First-principles data

According to HSEsol, CH₅NS₂ [#7] (at a pressure of 4 GPa) has a calculated smallest direct gap of 2.195 eV.
According to DFT-HSE06, Ga₂Al₄N₃P₃ [#8] (+2% biaxial strain parallel to (100)) has a calculated smallest direct gap of 1.287 eV, a strain energy per atom of 9.445 meV per atom and a mean in-plane stress (negative in compression) of 4.950 GPa.
At the evGW0@PBEsol level, Cu2ZnSiS4 [Pc] (-3% biaxial strain in the (001) plane) shows a calculated smallest direct gap of 2.793 eV. As measured, unstrained Cu2ZnSiS4 (wurtz-stannite, Pmn21) has a smallest direct gap of 3.48 eV (single crystal, E parallel to c, extrapolated to 0 K, piezoreflectance).
At the rVV10 level, C₆H₁₆ClN [#159] (at a pressure of 0.5 GPa) shows a calculated smallest direct gap of 5.809 eV.
At the DFT-HSE06 level, CuHg2AlTe4 [Pmn21] (-1% uniaxial strain along [100]) shows a calculated smallest direct gap of 0.936 eV and a median optical excitation energy of 4.186 eV.
At the DFT-HSE06 level, Si₃GeC₂ [#36] (+1% strain applied along the [100] axis) shows a calculated smallest direct gap of 2.179 eV, a hole effective mass mh* harmonically averaged over directions of 0.660 m₀, a strain energy per atom of 1.318 meV per atom and a σ (uniaxial, tension positive) of 3.250 GPa.
At the DFT-PBEsol level, magnesium antimonate [#162] shows a calculated smallest direct gap of 2.295 eV. Experiment gives MgSb2O6 (P42/mnm) a band gap of 4.05 eV (powder, UV-vis diffuse reflectance).
According to DFT-HSE06, K₃Rb₂AuO₂Te [#115] has a calculated smallest direct gap of 2.513 eV and a hole effective mass mh* harmonically averaged over directions of 1.896 m₀.
At the DFT-HSE06 level, titanium(IV) oxide(H) shows a calculated smallest direct gap of 4.195 eV. When TiO2 (anatase, I41/amd) is measured, the smallest direct gap is 3.5 eV.
According to DFT-HSE06, NaScW₂O₈ [#164] has a calculated smallest direct gap of 5.820 eV and a median optical excitation energy of 10.02 eV.
According to DD-r2SCANH, 4H-carborundum (sheared by +3% between the [11̄00] and [112̄0] axes) has a calculated smallest direct gap of 4.555 eV. When unstrained SiC (3C, F-43m) is measured, the smallest direct gap is 6.0 eV (298 K).
According to sX-LDA, CsKLaBiS₄ [#10] has a calculated smallest direct gap of 2.494 eV.
According to HISS, silver hydrogen difluoride [#194] (+1.6% biaxial strain parallel to (0001)) has a calculated smallest direct gap of 4.661 eV, a strain energy per atom of 0.767 meV per atom and a mean in-plane stress (negative in compression) of 0.537 GPa.
At the DFT (LDA) level, C₃₂H₁₆O₆ [#14] (at a pressure of 3 GPa) shows a calculated smallest direct gap of 0.681 eV.
At the DSH level, strontium dichloride [#194] shows a calculated smallest direct gap of 6.400 eV. In the lab, SrCl2 (Fm-3m) shows a band gap of 7.5 eV.
At the GW (G0W0 from r2SCAN) level, CdHg2Zn3Se6 [Pmm2] shows a calculated smallest direct gap of 1.018 eV and a median optical excitation energy of 5.314 eV.
At the TM level, KCN [R3m] (at 20 GPa) shows a calculated smallest direct gap of 5.252 eV.
According to DD-r2SCANH, CH₇In₃O [#2] has a calculated smallest direct gap of 3.069 eV.
According to PBEsol0, Sr2Ca2Sb2Se [I4/mmm] (on the lattice of Sr2Ca2Sb2S) has a calculated smallest direct gap of 2.258 eV.
At the M11 level, YScAl₂N₄ [#119] shows a calculated smallest direct gap of 7.145 eV.
According to DD-r2SCANH, C₁₀H₄O₂Se₄ [#2] has a calculated smallest direct gap of 2.479 eV.
According to DD-PBE0, C₇H₃ClN₂O₂ [#2] (at a pressure of 1.5 GPa) has a calculated smallest direct gap of 5.013 eV.
At the M05 level, BaB2O3F2 [P31m] shows a calculated smallest direct gap of 10.50 eV.
At the DFT-r2SCAN level, Cd₂Mg₄S₅Se [#156] shows a calculated smallest direct gap of 1.788 eV.